First-principles data

Q: What does MACE-MPA-0 (machine-learned potential) give for Ag2ZnSiO4 (space group I-42m, No. 121)?
A: The mean atomic volume is 14 Å³ per atom.
Experimentally, Ag2ZnSiO4 (Pc) has a volume of 12.98 Å³/atom (diffraction).